Computed values

Task: estimate the DFT-HSE06 result for HfFe₄Al₈ (I4/mmm) (under an applied pressure of 5 GPa) (remark: doubtful).
Answer: volume 14.0 Å³ per atom

Q: What does DFT (LDA) give for Li₄Zn₃ (I4/mmm)?
A: The calculated band gap is 0.00 eV.

Q: What does DFT-r2SCAN give for HfMn₂Ni₉ (P4/mmm) (uniaxial [100] strain of -0.75%)?
A: The lattice constant c is 10.79 Å, the density is 9.685 g/cm³, the mean distance to the nearest neighbour is 2.504 Å, the shortest distance from Hf to its first shell of neighbours is 2.548 Å, the longest distance from Hf to its first shell of neighbours is 2.624 Å and the mean transverse strain is 0.273 %.

Task: estimate the MS1 result for TlYbF3 (Pm-3m).
Answer: onset of strong absorption (10 per μm) 4.910 eV, reflectance at 589 nm 7.996 %, refractive index at 589 nm 1.788, extinction coefficient at 589 nm 0.000, refractive index at 193 nm 2.026 and extinction coefficient at 193 nm 0.976

Q: What does DFT-PBEsol give for BaPt₃Cu₂ (P6/mmm) (uniaxial [0001] strain of -1.2%)?
A: The density of states within about 0.2 eV of the Fermi level is 0.558 states/eV per atom, the energy relative to the unstrained cell is 1.921 meV/atom and the uniaxial stress, positive in tension is -2.176 GPa.

Task: estimate the DFT-HSE06 result for HgZnSe₂ (Cm) (Cm ordering, 54% unlike pairs) (remark: doubtful: it includes the strain energy of another functional's geometry).
Answer: energy relative to the Cm order with 58% unlike pairs 8.270 meV/atom

Task: estimate the SCAN+rVV10 result for HgAl₄Sb₄Te (R3m) (remark: doubtful: it includes the strain energy of another functional's geometry).
Answer: formation energy -0.19 eV per atom

Task: estimate the Tersoff (force field) result for ST12 Si.
Answer: volume 19.1 Å³ per atom
Measurements on Si (Fd-3m) find a volume of 20.02 Å³/atom (298 K, diffraction).